Pt2Nb3Hf3 (space group No. 25), -3% [010] uniaxial strain
functional: r²SCAN
cell volume per atom: 18.0 Å3/atom

cubic CaSiO3 perovskite, at 9 GPa
functional: N12
cell volume per atom: 8.6 Å3/atom
experiment: CaSiO3 (P-1) at ambient pressure: volume 12.56 Å³/atom (diffraction)

C22H19NOSe (space group No. 1), at 1 GPa
functional: MACE-MPA-0+D3(BJ) (machine-learned potential)
cell volume per atom: 10.1 Å3/atom
experiment: C22H19NOSe (P1) at ambient pressure: volume 10.32 Å³/atom (100 K, diffraction)

FeRuBa2Se6 (space group No. 225)
functional: r²SCAN
remark: doubtful
cell volume per atom: 25.4 Å3/atom